DFT results

With rigid-ion Morse (force field), we obtain for SiO$_{2}$ [C2/c] a volume per atom of 13.3 A^3/atom. Experimentally, SiO2 (P3121) has a volume of 12.58 Å³/atom (diffraction).
Calculations on Pb$_{2}$Au$_{4}$P$_{3}$Sb [Cm] (-1% uniaxial strain along [100]) with PBEsol yield a volume per atom of 22.7 A^3/atom.
With MACE-MPA-0 (machine-learned potential), we obtain for Ta3VO10 [Pm] a volume per atom of 13.8 A^3/atom.
With PBEsol, we obtain for ordered Ga$_{0.5}$Al$_{0.5}$N [P3m1] a volume per atom of 10.9 A^3/atom.
Calculations on LiMoN$_{2}$ (lithium molybdenum nitride) [R3m] (-1% biaxial strain in the (10-10) plane) with SevenNet-l3i5 (machine-learned potential) yield a volume per atom of 9.7 A^3/atom.
Calculations on ZrHf$_{4}$CN$_{4}$ [Imm2] (-1.6% biaxial strain in the (001) plane) with r2SCAN yield a volume per atom of 11.5 A^3/atom.
Calculations on body-centered cubic Nb with LDA yield a volume per atom of 17.2 A^3/atom. Experiment gives it a volume of 18.07 Å³/atom (diffraction).
With bond-order (force field), we obtain for ordered Cd$_{0.5}$Zn$_{0.5}$Te [P3m1] (-2.4% biaxial strain in the (0001) plane) a volume per atom of 29.8 A^3/atom.
With PBE+D3(BJ), we obtain for CuO (copper oxide) [P6$_{3}$/mmc] (+3% biaxial strain in the (0001) plane) a volume per atom of 12.7 A^3/atom. In experiments on unstrained CuO (C2/c), the volume is 9.85 Å³/atom (diffraction).
With r2SCAN, we obtain for intermetallic Zr$_{5}$CuSn$_{3}$ [P6$_{3}$/mcm] a volume per atom of 21.1 A^3/atom.
Calculations on Li4In3GaSe8 [R3m] (+1% biaxial strain in the (0001) plane) with PET-MAD-S 1.6+D3(BJ) (machine-learned potential) yield a volume per atom of 25.2 A^3/atom.
Calculations on ordered W$_{0.5}$Mo$_{0.5}$O$_{3}$ [P4cc] with r2SCAN yield a volume per atom of 13.6 A^3/atom.